Computed values

GdNi4As12 (No. 204); PBE+U; magnetic moment: 0.44 Bohr magnetons per atom
ScMn5Sn2C2 (No. 139), (110) plane strained biaxially by +1.5%; PW91; magnetic moment: 1.56 Bohr magnetons per atom
Li2MnOF3 (No. 12); r²SCAN; magnetic moment: 0.57 Bohr magnetons per atom
CdI2-type iron(II) bromide; vdW-DF; magnetic moment: 1.33 Bohr magnetons per atom [measured: saturation moment per atom = 1.416 μB (in a saturating field, 4.2 K, magnetization above the metamagnetic transition at 3.15 T)]
ilmenite-type manganese metastannate (No. 148); TPSS; magnetic moment: 0.00 Bohr magnetons per atom
spinel iron chromium sulfide, at 8 GPa; GGA-PBE; magnetic moment: 0.29 Bohr magnetons per atom [measured: FeCr2S4 (normal spinel, Fd-3m) at ambient pressure: saturation moment per atom = 0.2686 μB (single crystal, 4.2 K, SQUID magnetometry)]
CoRu (No. 156); r2SCAN+rVV10; magnetic moment: 1.09 Bohr magnetons per atom
L10 MnGa; GGA-PBE; magnetic moment: 1.27 Bohr magnetons per atom
YbReMnSb2 (P3m1), at 2 GPa; GGA-PBE (remark: 4f moments left out); magnetic moment: 0.46 Bohr magnetons per atom
FePdNi2 (No. 123); LDA; magnetic moment: 1.14 Bohr magnetons per atom
CoNi (No. 123), (001) plane strained biaxially by +0.75%; GGA-PBEsol; magnetic moment: 1.11 Bohr magnetons per atom [measured: unstrained Co0.5Ni0.5 (alloy, fcc, Fm-3m): saturation moment per atom = 1.173 μB (298 K)]
KCo4Sb12 (Im-3); GGA-PBE; magnetic moment: 0.00 Bohr magnetons per atom
RuAg (No. 65); revPBE; magnetic moment: 0.37 Bohr magnetons per atom
MnSnNAs (P3m1), on the lattice of MnSnNSb; GGA-PBEsol; magnetic moment: 0.68 Bohr magnetons per atom
lanthanum gadolinium oxide (No. 156); PW91; magnetic moment: 1.40 Bohr magnetons per atom
pyrite cobalt disulfide, at 1.5 GPa; HSE06; magnetic moment: 0.33 Bohr magnetons per atom [measured: CoS2 (pyrite, Pa-3) at ambient pressure: saturation moment per atom = 0.293 μB]
TiPd6Ge3Si3 (No. 156); r²SCAN (remark: not the ground state); magnetic moment: 0.10 Bohr magnetons per atom
Mn6IrFeN2 (No. 225), (001) plane strained biaxially by -1.2%; GGA-PBE (remark: doubtful); magnetic moment: 0.47 Bohr magnetons per atom
LiFeHf2O6 (No. 38); LAK (remark: not the ground state); magnetic moment: 0.50 Bohr magnetons per atom
Ru2CoNi (No. 156); GGA-PBE; magnetic moment: 0.51 Bohr magnetons per atom
NaCrN2 (I-42d), +1.6% biaxial strain in the (001) plane; GGA-PBEsol; magnetic moment: 0.18 Bohr magnetons per atom
AuCr2GaO4 (No. 12), (001) plane strained biaxially by -1%; GGA-PBEsol (remark: not the ground state); magnetic moment: 0.72 Bohr magnetons per atom
CoNi2Cu2 (No. 166), (0001) plane strained biaxially by -1.5%; GGA-PBEsol; magnetic moment: 0.53 Bohr magnetons per atom
BaSrCrO3 (No. 44), at 3 GPa; GGA-PBE; magnetic moment: 0.50 Bohr magnetons per atom
Li2CuMn3O8 (No. 166); RPBE; magnetic moment: 0.57 Bohr magnetons per atom
K2MgCrF6 (No. 139), at 10 GPa; GGA-PBE; magnetic moment: 0.40 Bohr magnetons per atom
ZnFeSe2 (No. 115), lattice fixed to that of MnFeSe2; rev-vdW-DF2; magnetic moment: 0.66 Bohr magnetons per atom
Ba3TaRu2O9 (No. 123); GGA-PBE (remark: not the ground state; doubtful); magnetic moment: 0.22 Bohr magnetons per atom
FeCoGeSi (P21), +0.5% biaxial strain in the (001) plane; GGA-PBE; magnetic moment: 0.26 Bohr magnetons per atom
VTi2ZrN4 (No. 10), (010) plane strained biaxially by +2%; GGA-PBEsol; magnetic moment: 0.08 Bohr magnetons per atom
CdNiCl4 (No. 12), [010] axis strained uniaxially by +1.2%; LDA+U; magnetic moment: 0.33 Bohr magnetons per atom
CoNi2Pd (No. 156); LDA; magnetic moment: 0.86 Bohr magnetons per atom